Cs2RbCrO3 (space group P21/c, #14) / PBE+U / unit cell dimension a 7.714 Å / lattice constant b 7.256 Å / unit cell dimension c 11.79 Å / β angle of the conventional unit cell 95.10 °
TiTaWMo (space group Cmm2, #35) / DFT (LDA) / unit cell dimension a 3.167 Å / lattice constant b 4.519 Å / unit cell dimension c 8.761 Å / D_calc 13.47 g cm⁻³ / ⟨d_NN⟩ 2.675 Å / minimum first-shell distance around Ta 2.728 Å
DyNiPb4 (space group Cmcm) / DFT-PBE / unit cell dimension a 4.318 Å / lattice constant b 21.90 Å / unit cell dimension c 6.741 Å
Zn3S2Se (space group P3m1, #156) / DFT-PBEsol / unit cell dimension a 3.854 Å / unit cell dimension c 9.450 Å / D_calc 4.633 g cm⁻³ / ⟨d_NN⟩ 2.337 Å
LiC (space group Immm), -2.4% biaxial strain in the (001) plane / DFT-PBEsol / unit cell dimension a 3.487 Å / lattice constant b 4.692 Å / unit cell dimension c 5.356 Å / D_calc 1.436 g cm⁻³ / ⟨d_NN⟩ 1.699 Å / minimum first-shell distance around C 1.256 Å; vs lab value: LiC (Immm): a = 3.652, b = 4.831, c = 5.434 Å (diffraction, on the paper's own axes); unstrained LiC (orthorhombic, Immm): density 1.3 g/cm³
Cd2PtZn (space group P4/mmm, #123), -3.6% biaxial strain in the (001) plane / DFT-PBEsol / unit cell dimension a 3.360 Å / unit cell dimension c 5.937 Å / D_calc 12.02 g cm⁻³ / ⟨d_NN⟩ 2.800 Å / minimum first-shell distance around Pt 2.798 Å / maximum first-shell bond length around platinum 2.969 Å
Ba3Ti2SnO9 (space group P4/mmm) / DFT-PBE / unit cell dimension a 4.084 Å / unit cell dimension c 12.21 Å / D_calc 6.283 g cm⁻³ / ⟨d_NN⟩ 2.184 Å / minimum first-shell distance around Ti 1.978 Å / maximum first-shell bond length around titanium 2.042 Å
Ca4Co4Si3 (space group C2/c) / DFT-PBE / unit cell dimension a 20.09 Å / lattice constant b 5.633 Å / unit cell dimension c 7.336 Å / β angle of the conventional unit cell 108.2 °
Cs2PbSiO4 (space group P-3m1, #164) / DFT-PBEsol / unit cell dimension a 3.401 Å / unit cell dimension c 13.49 Å / D_calc 6.946 g cm⁻³ / ⟨d_NN⟩ 2.401 Å
Mg6CoNi2 (space group P2, #3), +2% biaxial strain in the (001) plane / DFT-PBEsol / unit cell dimension a 5.223 Å / lattice constant b 13.36 Å / unit cell dimension c 5.072 Å / D_calc 3.497 g cm⁻³ / ⟨d_NN⟩ 2.622 Å / minimum first-shell distance around Co 2.536 Å
NbMo2WSe8 (space group Pmm2, #25), -0.75% biaxial strain in the (010) plane / r2SCAN+D3(BJ) / unit cell dimension a 3.317 Å / lattice constant b 12.93 Å / unit cell dimension c 5.749 Å / D_calc 7.411 g cm⁻³ / ⟨d_NN⟩ 2.530 Å / minimum first-shell distance around Mo 2.526 Å
HfTa2TiSi4 (space group Pmm2) / DFT-PBE / unit cell dimension a 3.021 Å / lattice constant b 8.409 Å / unit cell dimension c 5.135 Å / D_calc 8.916 g cm⁻³ / ⟨d_NN⟩ 2.697 Å